DFT results

optB86b-vdW run on Co7Al9 in No. 221, neutral cobalt vacancy defect (VCo) (site 2 of 3), Co-rich environment, 32 atoms per supercell (remark: doubtful: it includes the strain energy of another functional's geometry) finished: defect formation energy = 1.3 eV
rev-vdW-DF2 run on TaWC2 in No. 25, neutral tungsten-on-tantalum antisite defect (WTa), supercell of 32 atoms finished: density of states within about 0.4 eV of the Fermi level = 0.543 states/eV per atom
PBE run on bismuth antimonide (BiSb) in No. 160, (11-20) surface plane, film thickness 4.4 Å finished: electron affinity = 4.3 eV
MACE-MPA-0 (machine-learned potential) run on Y2ScGaN4 in Cm finished: energy of formation = -1.3 eV/atom
PET-MAD-S 1.6 (machine-learned potential) run on cubic K3Sb in Fm-3m finished: volume = 37 Å³/atom; vs experiment: volume 38.29 Å³/atom (diffraction)
PBE run on ordered W0.75Mo0.25B2 in No. 156, neutral tungsten vacancy defect (VW) (site 2 of 3), 48-atom supercell, elemental reference states finished: defect formation energy = 2.2 eV
PBEsol run on Cu3TaTe3Se in No. 160 finished: hole mass (harmonic mean over directions) = 0.365 m_e, shear modulus (Hill average) = 24.16 GPa, Young's modulus (Hill average) = 59.83 GPa, highest zone-centre vibration of the computed cell = 266.8 cm⁻¹, energy of mixing from Cu3TaTe4 and Cu3TaSe4 in the P-43m structure = 1.518 meV/atom
PBEsol run on alpha-tungsten monoboride (110) surface, film thickness 5.5 Å finished: work function = 4.8 eV
PBEsol run on ordered Zr0.4Ti0.6N (001) surface in No. 12, film thickness 4.9 Å finished: mean distance to the nearest neighbour = 2.043 Å, distance between the film's outermost nuclei = 3.823 Å, shortest distance between two atoms = 1.993 Å
r²SCAN run on rocksalt scandium monosulphide (110) surface, film thickness 7.3 Å finished: work function = 3.1 eV
PBE run on Nb4PBr (110) surface in No. 99, film thickness 7.1 Å finished: surface energy = 1.0 J/m2
PBE run on w-boron nitride (11-20) surface in No. 186, film thickness 11.5 Å finished: ionization energy = 6.7 eV
PBEsol run on MgZnO2 in P3m1, Al substituting for Zn (site 3 of 3), 1 in 9 finished: lattice constant a = 3.230 Å, lattice constant c = 15.76 Å, mean distance from the doped site to its 4 nearest neighbours = 1.806 Å, change in volume per atom = -0.079 %
PBE run on Ti4NbN5 (001) surface in No. 71, film thickness 7.6 Å finished: density of states within about 0.2 eV of the Fermi level = 0.617 states/eV per atom
PBE+D3 run on AgCuAl2 (110) surface in No. 99, film thickness 7.9 Å finished: density of states within about 0.2 eV of the Fermi level = 0.382 states/eV per atom
PBEsol run on PtCuAl4 in I422, Ru substituting for Pt, 1 in 4 finished: substitution energy = 0.9 eV
vdW-DF run on Co2Pd (100) surface in No. 71, film thickness 3.9 Å (remark: doubtful: it includes the strain energy of another functional's geometry) finished: surface energy = 1.9 J/m2
PBE run on LiAg2 in P-3m1, Cd substituting for Li, 1 in 9 finished: substitution energy = 0.0 eV
r²SCAN run on CrWN2 in No. 164 finished: density of states within about 0.4 eV of the Fermi level = 0.630 states/eV per atom
SevenNet-0+D3(BJ) (machine-learned potential) run on tetragonal BiOCl in P4/nmm finished: volume = 19 Å³/atom; vs experiment: volume 18.52 Å³/atom (diffraction)
PBEsol run on ordered Sc0.8Al0.2N (010) surface in No. 71, film thickness 6.7 Å finished: ionization energy = 3.7 eV
HSE06@PBE run on ordered Zr0.25Hf0.75O2 (100) surface in No. 65, film thickness 10.3 Å finished: electron affinity = 3.6 eV
PBEsol run on AlH3 in Pnnm, (010) surface, 3.7 Å film finished: ionization energy = 6.1 eV
PBEsol run on NaVO2 in No. 12, neutral sodium vacancy defect (Va_Na), +1.5% equibiaxial strain in (001) ∥ {0001}_hex, supercell size: 36 atoms (remark: not the ground state) finished: net spin moment of the cell = 17 μB, largest spin moment on one atom = 1.448 μB
LDA run on Ge3Si3N8 in P-6, neutral Si-on-Ge antisite, 28-atom cell, from the pure elements (remark: doubtful: it includes the strain energy of another functional's geometry) finished: defect formation energy = -2.2 eV
PBE run on Sc2PCl3 in No. 123, substitutional selenium on the phosphorus site (SeP), site fraction 1/4 finished: density of states within about 0.4 eV of the Fermi level = 0.225 states/eV per atom
PET-OMat-S (machine-learned potential) run on alpha-LiBi finished: bulk modulus = 34 GPa
PBE+D4 run on sodium lithium carbonate (NaLiCO3) in No. 12 (remark: doubtful: the cell and its end members may not have kept one structure) finished: energy of mixing from Na2CO3 and Li2CO3 in the C2/m structure = 54.87 meV/atom
PET-OMat-S (machine-learned potential) run on zirconium diarsenide (ZrAs2) in No. 62, (001) surface plane, film thickness 13.7 Å finished: surface energy = 1.2 J/m2
PBE run on W2MoGeSi5 (010) surface in No. 8, film thickness 4.6 Å finished: work function = 4.6 eV
PBEsol run on YNi2B2C in I4/mmm, Ti substituting for Y, 1 in 5 finished: lattice constant a = 3.450 Å, lattice constant c = 10.40 Å, mean distance from the doped site to its 4 nearest neighbours = 2.292 Å, change in volume per atom = -2.314 %
SevenNet-l3i5 (machine-learned potential) run on NbOSe in No. 186, free-standing 2D crystal, 1-layer-thick film (remark: doubtful: it includes the strain energy of another functional's geometry) finished: energy of formation = -1.3 eV/atom